Simulation summary

ordered V4Mo0.5W0.5Al (space group I4/mmm)
functional: PET-OMat-S (machine-learned potential)
volume: 14.2 Å³ per atom

Hg3ZnSeSTe2 (space group Amm2)
functional: HSE06
volume: 29.7 Å³ per atom

tetragonal ZrO2, under biaxial strain of -2% in the (100) plane
functional: GW (G0W0@PBEsol)
calculated band-gap energy: 5.53 eV
expt.: unstrained ZrO2 (tetragonal, P42/nmc): band gap = 5.8 eV

Ce-Pt compound CePt5 (space group P6/mmm)
functional: MACE-MPA-0 (machine-learned potential)
volume: 18.7 Å³ per atom
expt.: volume = 18.19 Å³/atom (diffraction)

palladium platinum bromide PdPtBr6 (space group R-3)
functional: HSEsol
remark: doubtful: a missing or small moment may come from starting with too little spin, or none
density of states within about 0.2 eV of the Fermi energy: 0.576 states/eV per atom

AlSbSiS (space group P3m1)
functional: r²SCAN+D3(BJ)
effective mass of electrons: 0.48 mₑ

Sr6SSe3Te2 (space group C2/m)
functional: r²SCAN+SOC
E_form: -2.25 eV atom⁻¹

Ca-Mg-Y-Zn compound CaMgYZn (space group P4mm)
functional: PET-OMat-S (machine-learned potential)
remark: doubtful: it relaxed to a cell whose proportions differ from the given one's by over 8%
lowest optical-branch frequency at the BZ center (negative for an imaginary mode): 110.3 cm-1